At the PET-MAD-S 1.6 (machine-learned potential) level, MoGeP (P4/nmm, #129) (remark: without LO-TO splitting) shows a maximum zone-center phonon frequency (no LO-TO splitting) of 332 cm-1.
At the HSE06 level, YPd2Cd (P63/mmc, #194) (at p = 9 GPa) (remark: without LO-TO splitting) shows a maximum zone-center phonon frequency (no LO-TO splitting) of 197 cm-1.
According to r2SCAN, Cu2AgAu (P2/m) (remark: without LO-TO splitting) has a maximum zone-center phonon frequency (no LO-TO splitting) of 214 cm-1.
According to PET-OMAD-S (machine-learned potential), LaAgGa2 (R-3m) (remark: without LO-TO splitting) has a maximum zone-center phonon frequency (no LO-TO splitting) of 183 cm-1.
At the HSE12 level, W2GaC (P63/mmc, #194) (remark: without LO-TO splitting) shows a maximum zone-center phonon frequency (no LO-TO splitting) of 660 cm-1.
According to PBEsol, Sr2Ag2SeTeF2 (P4mm) (remark: without LO-TO splitting) has a maximum zone-center phonon frequency (no LO-TO splitting) of 268 cm-1.
At the PBEsol level, Ta4AgPd5 (Cmmm, #65) (remark: without LO-TO splitting) shows a maximum zone-center phonon frequency (no LO-TO splitting) of 203 cm-1.
According to HSE06, BaMgAu2Al2 (P-3m1, #164) (remark: without LO-TO splitting) has a maximum zone-center phonon frequency (no LO-TO splitting) of 292 cm-1.
According to r2SCAN, Ni2Ge (P63/mmc, #194) (ε_biax = +2% in the (0001) plane) (remark: without LO-TO splitting) has a maximum zone-center phonon frequency (no LO-TO splitting) of 271 cm-1.
According to r2SCAN, LuGa2AlO6 (R-3, #148) (remark: without LO-TO splitting) has a maximum zone-center phonon frequency (no LO-TO splitting) of 699 cm-1.
At the PBEsol level, LaSF (P63/mmc, #194) (remark: without LO-TO splitting) shows a maximum zone-center phonon frequency (no LO-TO splitting) of 332 cm-1.
According to MACE-MPA-0 (machine-learned potential), FeAl (Pm-3m, #221) (remark: without LO-TO splitting) has a maximum zone-center phonon frequency (no LO-TO splitting) of 294 cm-1.
At the HSE06 level, BaO3 (Aea2, #41) (remark: without LO-TO splitting) shows a maximum zone-center phonon frequency (no LO-TO splitting) of 966 cm-1.
At the r2SCAN level, rock-salt ZnO (uniaxially strained by +0.5% along [001]) (remark: without LO-TO splitting) shows a maximum zone-center phonon frequency (no LO-TO splitting) of 247 cm-1. Measurements on ZnO (P63mc) find a highest zone-centre phonon of 552 cm⁻¹ (the silent B1 mode, at 10 K, by inelastic neutron scattering, on a single crystal).
According to PBEsol, Sr2CoO2Cl2 (I4/mmm, #139) (remark: without LO-TO splitting) has a maximum zone-center phonon frequency (no LO-TO splitting) of 510 cm-1.
At the PBEsol level, TaRuCo (P63/mmc, #194) (uniaxially strained by +3% along [0001]) (remark: without LO-TO splitting) shows a maximum zone-center phonon frequency (no LO-TO splitting) of 260 cm-1.
According to HSE06, Sn3Si2Ge (Imm2) (-1.5% biaxial strain in the (001) plane, other dimensions held) (remark: without LO-TO splitting) has a maximum zone-center phonon frequency (no LO-TO splitting) of 406 cm-1.
At the PBEsol level, CSe2 (C2221, #20) (remark: without LO-TO splitting) shows a maximum zone-center phonon frequency (no LO-TO splitting) of 656 cm-1.
According to r2SCAN, SrH2PbO2BrCl (Cm) (+1% uniaxial strain along [100]) (remark: without LO-TO splitting) has a maximum zone-center phonon frequency (no LO-TO splitting) of 3763 cm-1.
According to r²SCAN+D3(BJ), AgZnPO4 (I-4, #82) (remark: without LO-TO splitting) has a maximum zone-center phonon frequency (no LO-TO splitting) of 1027 cm-1.
At the BEEF-vdW level, BiSbSeTe2 (P2/m, #10) (remark: without LO-TO splitting) shows a maximum zone-center phonon frequency (no LO-TO splitting) of 161 cm-1.
According to PBEsol, Pd4AuIn (C2/m, #12) (at p = 6 GPa) (remark: without LO-TO splitting) has a maximum zone-center phonon frequency (no LO-TO splitting) of 218 cm-1.
At the PET-OMat-S (machine-learned potential) level, Sc3Ni2Zn (P4/mmm) (-1.2% biaxial strain in the (100) plane) (remark: without LO-TO splitting) shows a maximum zone-center phonon frequency (no LO-TO splitting) of 262 cm-1.
According to PBEsol, AuAsS (Pnma, #62) (remark: without LO-TO splitting) has a maximum zone-center phonon frequency (no LO-TO splitting) of 348 cm-1.